DFT results

crystal & space group & case & method & result & expt. \\
\hline
chalcopyrite CdGeP2 & I-42d & temperature: 300, bands: hse06, carriers: holes, doping: 19 & AMSET (r²SCAN's bands fitted to HSE06's, with spin-orbit coupling) & AMSET-calculated hole mobility μ$_{h}$ at 300 K 394 cm² V⁻¹ s⁻¹; hole drift mobility along the second-best axis at T = 300 K from AMSET 263 cm² V⁻¹ s⁻¹; ratio of POP to total scattering rate for holes in the pristine crystal at T = 300 K 92 %; polar optical phonon scattering rate of holes in the pure crystal at 300 K 11.6 per ps; hole drift mobility μ computed using AMSET at a carrier density of 10¹⁹ cm⁻³ and 300 K 174 cm² V⁻¹ s⁻¹; electrical conductivity σ computed with AMSET for 10¹⁹ cm⁻³ hole doping at 300 K 279 S/cm & hole mobility 25 cm²/(V s) (295 K) \\
CdIn2SnP4 & I-42m & temperature: 300, bands: hse06, carriers: holes, doping: 19 & AMSET without the carriers' screening of phonons (r²SCAN's bands fitted to HSE06's, with spin-orbit coupling) & AMSET-calculated hole mobility μ$_{h}$ at 300 K 193 cm² V⁻¹ s⁻¹; hole drift mobility along the second-best axis at T = 300 K from AMSET 175 cm² V⁻¹ s⁻¹; ratio of POP to total scattering rate for holes in the pristine crystal at T = 300 K 90 %; polar optical phonon scattering rate of holes in the pure crystal at 300 K 17.0 per ps; hole drift mobility μ computed using AMSET at a carrier density of 10¹⁹ cm⁻³ and 300 K 81 cm² V⁻¹ s⁻¹; electrical conductivity σ computed with AMSET for 10¹⁹ cm⁻³ hole doping at 300 K 129 S/cm & - \\
MgCd2O3 & Cmc21 & - & AMSET (r²SCAN's bands fitted to HSE06's, with spin-orbit coupling) & AMSET-calculated hole mobility μ$_{h}$ at 300 K 4.03 cm² V⁻¹ s⁻¹; AMSET-calculated p-type power factor maximized over carrier concentration at 300 K 14.2 μW/(cm K²); thermoelectric power from AMSET for 10¹⁹ holes/cm³ at 300 K 439 uV/K; ZT_max (p-type, T = 300 K, κ$_{ph}$ assumed) 0.30; hole drift mobility along the second-best axis at T = 300 K from AMSET 5 cm² V⁻¹ s⁻¹; polar optical phonon scattering rate of holes in the pure crystal at 300 K 92.9 per ps & - \\
Ga$_{4}$SiSb$_{2}$Te & I$\bar{4}$2m, #121 & - & AMSET without the carriers' screening of phonons (r²SCAN's bands fitted to HSE06's, with spin-orbit coupling) & AMSET-calculated hole mobility μ$_{h}$ at 300 K 496 cm² V⁻¹ s⁻¹; AMSET-calculated p-type power factor maximized over carrier concentration at 300 K 18.6 μW/(cm K²); thermoelectric power from AMSET for 10¹⁹ holes/cm³ at 300 K 212 uV/K; ZT_max (p-type, T = 300 K, κ$_{ph}$ assumed) 0.36; hole drift mobility along the second-best axis at T = 300 K from AMSET 529 cm² V⁻¹ s⁻¹; polar optical phonon scattering rate of holes in the pure crystal at 300 K 10.1 per ps & - \\
ordered Mg$_{0.5}$Cd$_{0.5}$Se & P$\bar{4}$m2, #115 & - & AMSET without the carriers' screening of phonons (r²SCAN's bands fitted to HSE06's, with spin-orbit coupling) & AMSET-calculated hole mobility μ$_{h}$ at 300 K 15 cm² V⁻¹ s⁻¹; AMSET-calculated p-type power factor maximized over carrier concentration at 300 K 5.0 μW/(cm K²); thermoelectric power from AMSET for 10¹⁹ holes/cm³ at 300 K 326 uV/K; ZT_max (p-type, T = 300 K, κ$_{ph}$ assumed) 0.13; hole drift mobility along the second-best axis at T = 300 K from AMSET 17 cm² V⁻¹ s⁻¹; polar optical phonon scattering rate of holes in the pure crystal at 300 K 106.6 per ps & - \\
CdIn$_{2}$GeN$_{4}$ & Pmn2$_{1}$, #31 & temperature: 300, bands: hse06, carriers: holes, doping: 19 & AMSET without the carriers' screening of phonons (r²SCAN's bands fitted to HSE06's, with spin-orbit coupling) & AMSET-calculated hole mobility μ$_{h}$ at 300 K 40 cm² V⁻¹ s⁻¹; hole drift mobility along the second-best axis at T = 300 K from AMSET 27 cm² V⁻¹ s⁻¹; ratio of POP to total scattering rate for holes in the pristine crystal at T = 300 K 76 %; polar optical phonon scattering rate of holes in the pure crystal at 300 K 26.1 per ps; hole drift mobility μ computed using AMSET at a carrier density of 10¹⁹ cm⁻³ and 300 K 19 cm² V⁻¹ s⁻¹; electrical conductivity σ computed with AMSET for 10¹⁹ cm⁻³ hole doping at 300 K 31 S/cm & - \\
CsTeSe$_{3}$ & P2$_{1}$/c, #14 & - & AMSET without the carriers' screening of phonons (r²SCAN's bands fitted to HSE06's, with spin-orbit coupling) & AMSET-calculated hole mobility μ$_{h}$ at 300 K 39 cm² V⁻¹ s⁻¹; AMSET-calculated p-type power factor maximized over carrier concentration at 300 K 3.9 μW/(cm K²); thermoelectric power from AMSET for 10¹⁹ holes/cm³ at 300 K 239 uV/K; ZT_max (p-type, T = 300 K, κ$_{ph}$ assumed) 0.10; hole drift mobility along the second-best axis at T = 300 K from AMSET 45 cm² V⁻¹ s⁻¹; polar optical phonon scattering rate of holes in the pure crystal at 300 K 103.3 per ps & - \\
MgCu2SiTe4 & I-42m & - & AMSET without the carriers' screening of phonons (r²SCAN's bands fitted to HSE06's, with spin-orbit coupling) & AMSET-calculated hole mobility μ$_{h}$ at 300 K 218 cm² V⁻¹ s⁻¹; AMSET-calculated p-type power factor maximized over carrier concentration at 300 K 15.8 μW/(cm K²); thermoelectric power from AMSET for 10¹⁹ holes/cm³ at 300 K 271 uV/K; ZT_max (p-type, T = 300 K, κ$_{ph}$ assumed) 0.36; hole drift mobility along the second-best axis at T = 300 K from AMSET 196 cm² V⁻¹ s⁻¹; polar optical phonon scattering rate of holes in the pure crystal at 300 K 15.3 per ps & - \\
ilmenite-type LiNbO3 & R-3 & temperature: 300, carriers: holes, doping: 19 & AMSET in r²SCAN & AMSET-calculated hole mobility μ$_{h}$ at 300 K 10 cm² V⁻¹ s⁻¹; thermoelectric power from AMSET for 10¹⁹ holes/cm³ at 300 K 501 uV/K; AMSET-calculated p-type power factor maximized over carrier concentration at 300 K 49.4 μW/(cm K²) & - \\
CsKAg2Te2 & P-3m1 & temperature: 300, bands: hse06, carriers: holes, doping: 19 & AMSET without the carriers' screening of phonons (r²SCAN's bands fitted to HSE06's, with spin-orbit coupling) & AMSET-calculated hole mobility μ$_{h}$ at 300 K 90 cm² V⁻¹ s⁻¹; hole drift mobility along the second-best axis at T = 300 K from AMSET 132 cm² V⁻¹ s⁻¹; ratio of POP to total scattering rate for holes in the pristine crystal at T = 300 K 98 %; polar optical phonon scattering rate of holes in the pure crystal at 300 K 82.2 per ps; hole drift mobility μ computed using AMSET at a carrier density of 10¹⁹ cm⁻³ and 300 K 62 cm² V⁻¹ s⁻¹; electrical conductivity σ computed with AMSET for 10¹⁹ cm⁻³ hole doping at 300 K 99 S/cm & - \\
ScAlCO & R$\bar{3}$m, #166 & temperature: 300, carriers: holes, doping: 19 & AMSET in r²SCAN & AMSET-calculated hole mobility μ$_{h}$ at 300 K 123 cm² V⁻¹ s⁻¹; thermoelectric power from AMSET for 10¹⁹ holes/cm³ at 300 K 309 uV/K; AMSET-calculated p-type power factor maximized over carrier concentration at 300 K 20.7 μW/(cm K²) & - \\
K5AuI4 & I4/mmm & - & AMSET (r²SCAN's bands fitted to HSE06's, with spin-orbit coupling) & AMSET-calculated hole mobility μ$_{h}$ at 300 K 0.42 cm² V⁻¹ s⁻¹; thermoelectric power from AMSET for 10¹⁹ holes/cm³ at 300 K 501 uV/K; hole drift mobility along the second-best axis at T = 300 K from AMSET 1 cm² V⁻¹ s⁻¹; polar optical phonon scattering rate of holes in the pure crystal at 300 K 710.7 per ps; ratio of POP to total scattering rate for holes in the pristine crystal at T = 300 K 97 %; electrical conductivity σ computed with AMSET for 10¹⁹ cm⁻³ hole doping at 300 K 1 S/cm & - \\